Within DFT (PBEsol), LaSc5Al2O12 [Cm] is found to have an electron band mass of 3.20 m_0. Within DFT (PBEsol), Sc2NbVGa4Sb4 [C222] (on the lattice of Sc2NbVAl4Sb4) is found to have a mean density of states in a window of roughly ±0.4 eV centred on E_F of 0.531 states/eV per atom and a largest local spin magnetic moment μ_spin of 0.142 μB. Cu2O [Pn-3m] was studied in DFT (LDA) (remark: doubtful), where its incompressibility equals 147 GPa. Experimentally, it has a bulk modulus of 110 GPa (cuprite, low-temperature limit). Within DFT (PBEsol), Mn3ZnC [Pm-3m] (ferromagnetic configuration) is found to have a mean density of states in a window of roughly ±0.4 eV centred on E_F of 0.820 states/eV per atom, a spin polarization ratio near the Fermi energy of -26.37 % and a largest local spin magnetic moment μ_spin of 1.918 μB. Experimentally, Mn3ZnC (Pm-3m) has an ordered moment of 1.3 μB (powder, for Mn, 295 K, neutron diffraction). Within DFT (PBEsol), CoNiSb6 [C2/m] (+1% (001) biaxial strain) (remark: doubtful) is found to have a mean density of states in a window of roughly ±0.4 eV centred on E_F of 0.408 states/eV per atom. Within DFT (PBE), LaLuAl2O6 [R32] (+2% (0001) biaxial strain) is found to have an a of 5.445 Å, a cell parameter along the c axis of 12.84 Å, a D_calc of 7.011 g/cm³, an average nearest-neighbor distance of 2.016 Å, a shortest bond length from Al to its first coordination sphere of 1.923 Å and a distance from Al to its farthest first-shell neighbor of 1.965 Å. Sn4HfGe3 [P3m1] was studied in DFT (PBE), where its enthalpy of formation equals 0.24 eV per atom. Within SCAN, Co2PtNi [C2/m] is found to have a total magnetic moment per atom of 1.20 Bohr magnetons per atom. A two-dimensional (2D) nanosheet of Fe2PbGeI2 was studied in SevenNet-l3i5 (machine-learned potential), where its enthalpy of formation equals 0.11 eV per atom. gallium selenide (GaSe) [P63/mmc] (+3% biaxial strain in (11-20), no Poisson relaxation) was studied in rev-vdW-DF2, where its mean density of states in a window of roughly ±0.2 eV centred on E_F equals 0.322 states/eV per atom, its energy relative to the unstrained structure equals 18.30 meV/atom and its mean in-plane normal stress in the tension-positive convention equals 3.885 GPa. ScB2N3 [P63/mmc] (on the lattice of AlB2N3) was studied in rev-vdW-DF2, where its mean density of states in a window of roughly ±0.4 eV centred on E_F equals 0.224 states/eV per atom. Within DFT (PBE), a two-dimensional (2D) nanosheet of MoSTe (uniaxial strain of -2% parallel to the shortest primitive vector) (remark: doubtful) is found to have an electron band mass of 0.66 m_0. Within GW (G0W0@PBE), cesium iodide (CsI) [Fm-3m] (-1.5% (001) biaxial strain) is found to have a theoretical minimum direct band gap of 5.971 eV. Measurements on unstrained CsI (Pm-3m) find a band gap of 6.2 eV. rock-salt titanium carbide (at p = 10 GPa) was studied in rSCAN, where its V/N equals 9.7 Å³ per atom. When TiC (Fm-3m) at ambient pressure is measured, the volume is 10.13 Å³/atom (diffraction). Within DFT (PBE), In2GaP3 [P3m1] is found to have a theoretical band-gap energy of 0.60 eV. TaTi4C5 [R-3m] (+1.5% biaxial strain in (0001), no Poisson relaxation) was studied in GFN1-xTB (tight binding), where its energy relative to the unstrained structure equals 8.295 meV/atom and its mean in-plane normal stress in the tension-positive convention equals 9.015 GPa. Within DFT (PBEsol), rock-salt InN [Fm-3m] (at 6 GPa) is found to have a theoretical minimum direct band gap of 1.230 eV. Measurements on InN (P63mc) at ambient pressure find a band gap of 0.69 eV. Within AM05, CaIn2Te4 [I-4] is found to have an incompressibility of 21 GPa. Ca2SeSO2 [R3m] was studied in DFT (r2SCAN), where its directionally averaged hole effective mass (harmonic mean) equals 0.752 m_0. CsPbI2Br [Pmmm] (initially P21/m) was studied in SCAN (remark: doubtful: it includes the strain energy of another functional's geometry), where its structural energy difference relative to the Pmmm form equals -0.11 meV/atom. Within DFT (PBE), PtPN3 [Amm2] is found to have a theoretical band-gap energy of 0.00 eV. PbSiGe2 [P3m1] (-3% (11-20) biaxial strain) was studied in DFT (PBEsol), where its a equals 4.093 Å, its cell parameter along the c axis equals 13.45 Å, its D_calc equals 6.298 g/cm³, its average nearest-neighbor distance equals 2.466 Å, its shortest bond length from Pb to its first coordination sphere equals 2.590 Å and its distance from Pb to its farthest first-shell neighbor equals 2.677 Å. SrCu2As2 [P-3m1] (+1.2% biaxial strain in the (0001) plane) was studied in optB88-vdW, where its theoretical band-gap energy equals 0.00 eV. In experiments on unstrained SrCu2As2 (I4/mmm), the band gap is 0 eV (a metal, no gap). Within DFT (PBE), MgCdZn2S4 [P3m1] (remark: without LO-TO splitting) is found to have a highest optical phonon frequency at Γ of 370 cm-1.